Computed values

WC predicts that the (110) face of GaP (gallium monophosphide) (7.8 Å thick layer) has an E_vac − E_CBM of 4.1 eV. In the lab, it shows an electron affinity of 3.45 eV (single crystal, (110) face, cleaved surface, approximate preliminary value, photoemission).
GGA-PBE gives Ga substituting for Zn (site 2 of 2) in MgZn3O4 in I-42m (1 in 12) a lattice parameter a of 4.633 Å, a c-axis length of 9.256 Å, a mean dopant–neighbour distance over the 4 closest atoms of 1.916 Å and a relative change in mean atomic volume of 0.719 %.
r²SCAN predicts that monoclinic Ga2InAs3 in #6 has a lattice parameter a of 7.132 Å, a b-axis length of 4.110 Å and a c-axis length of 10.08 Å.
GGA-PBEsol gives the (10-10) surface of CrTaC2 in R-3m (4.4 Å film) a density of states within about 0.2 eV of the Fermi energy of 0.477 states/eV per atom, a spin polarization ratio near the Fermi energy of 16.10 % and a largest atomic spin magnetic moment of 1.254 μ_B.
vdW-DF-C09 predicts that monoclinic SnGe2O6 in #15 has a directional harmonic mean hole mass ⟨1/m_h*⟩⁻¹ of 2.646 m_e.
GGA-PBEsol gives the (100) face of orthorhombic NbVO4 in #44 (4.0 Å thick layer) (remark: doubtful: it includes the strain energy of another functional's geometry) a surface energy σ of 0.5 J m-2.
GGA-PBEsol predicts that tetragonal Hf2LaKO6 in #121 has a directional harmonic mean hole mass ⟨1/m_h*⟩⁻¹ of 1.224 m_e.
GGA-PBE predicts that the (010) face of orthorhombic MoW in #65 (4.5 Å thick layer) has a surface energy σ of 2.9 J m-2.
DFT-LDA gives a sheet of Ga2SeS in P3m1 (2 layers) (remark: doubtful) an ionization potential (IP) of 6.1 eV.
optB88-vdW predicts that the (100) face of monoclinic Ti2Si3Ge in #5 (8.5 Å thick layer) has a work function Φ of 4.5 eV.
GGA-PBE predicts that the (010) face of orthorhombic Nb3Ti2CN4 in #71 (8.6 Å thick layer) has a density of states within about 0.2 eV of the Fermi energy of 0.378 states/eV per atom.
PBE+D3(BJ) predicts that a sheet of HfSnS4 in C2/m (3 layers) has an E_vac − E_CBM of 6.3 eV.
GGA-PBEsol predicts that the (11-20) face of AlN (aluminium nitride) (4.7 Å thick layer) (remark: doubtful: it includes the strain energy of another functional's geometry) has a surface energy σ of 2.5 J m-2.
GGA-PBE predicts that a neutral Te vacancy (next to 3 Hg and 1 Zn) in HgZn2SeTe2 in P3m1 (24-atom cell, from the pure elements) (remark: doubtful: it includes the strain energy of another functional's geometry) has an energy of formation of 0.4 eV.
GGA-PBEsol gives neutral Si_Fe in L21 Co2FeSi (32-atom supercell, elemental reference states) an energy of formation of -0.6 eV.
GGA-PBE predicts that the (010) face of orthorhombic V2Nb3N5 in #38 (21.4 Å thick layer) has a density of states within about 0.2 eV of the Fermi energy of 0.304 states/eV per atom.
PET-MAD-S 1.6 (machine-learned potential) predicts that neutral V_C (next to 2 Si) in monoclinic SnSi4C2Ge3 in #8 (30-atom supercell, elemental reference states) has an energy of formation of 0.9 eV.
GGA-PBEsol predicts that neutral Zr_i in cubic barium zirconium oxide (supercell size: 40 atoms) (remark: doubtful: the moment doesn't fit the electron count, so bands are partly filled on this k-mesh) has a total magnetization of the cell of 2.667 μ_B and a largest atomic spin magnetic moment of 0.669 μ_B.
GGA-PBEsol predicts that orthorhombic Sn4Sr3BaO12 in #25 (remark: doubtful) has a directional harmonic mean hole mass ⟨1/m_h*⟩⁻¹ of 1.633 m_e.
DFT-LDA predicts that neutral V_As (next to 1 Ga and 3 In) in monoclinic Ga2In3P3As2 in #8 (30-atom supercell, elemental reference states) (remark: doubtful: it includes the strain energy of another functional's geometry) has an energy of formation of 2.2 eV.
GGA-PBE predicts that a neutral O vacancy (site 2 of 3) in NaLiTaNbO6 in C2 (30-atom cell) has an average displacement of first-nearest-neighbor atoms away from the defect site of 0.045 Å and a largest displacement magnitude among host-lattice atoms of 0.208 Å.
GGA-PBE gives the (010) surface of Pb3Se2Te in P21/m (8.8 Å film) an E_vac − E_CBM of 3.8 eV.
GGA-PBEsol gives the (110) face of orthorhombic TiZrSi4 in #22 (8.6 Å thick layer) a density of states within about 0.2 eV of the Fermi energy of 0.634 states/eV per atom.
rigid-ion Morse (force field) predicts that the (100) face of rutile titanium(IV) oxide in #136 (4.6 Å thick layer) has a surface energy σ of 1.8 J m-2. In experiments on TiO2 (rutile, P42/mnm), the mean surface energy is 2.2 J/m² (calorimetry).
r²SCAN+D3(BJ) gives the (110) surface of NaH in Fm-3m (8.5 Å film) (remark: doubtful: it includes the strain energy of another functional's geometry) a surface energy σ of 0.6 J m-2.
GGA-PBEsol predicts that the (001) face of monoclinic Mo5W2 in #12 (15.5 Å thick layer) has a surface energy σ of 3.7 J m-2.
GGA-PBE gives Hf2Zr3N5 in C2/m a lattice parameter a of 5.600 Å, a b-axis length of 3.235 Å and a c-axis length of 13.36 Å.
r²SCAN+D4 predicts that a neutral S vacancy in In4Te2SeS in P3m1 (32-atom cell, from the pure elements) has an energy of formation of 3.1 eV.
HSE gives monoclinic La4Li4Si5Ge in #8 a computed band-gap energy of 0.0 eV.
GGA-PBE predicts that a free-standing 2D crystal of tetragonal SnSiTe in #129 (2 monolayers) has a density of states within about 0.2 eV of the Fermi energy of 0.462 states/eV per atom.
GGA-PBE gives Sb_Cd in fluorite cadmium difluoride in #225 (1-in-8 replacement) a lattice parameter a of 5.543 Å, a mean dopant–neighbour distance over the 8 closest atoms of 2.334 Å and a relative change in mean atomic volume of 3.514 %.
GGA-PBEsol gives YMg2 Laves phase a lattice parameter a of 6.002 Å, a c-axis length of 9.744 Å, a volumetric mass density of 3.004 g/cm³, an average nearest-neighbor distance of 3.129 Å and a shortest interatomic distance of 2.922 Å. In the lab, it shows a = 6.037, c = 9.752 Å (diffraction).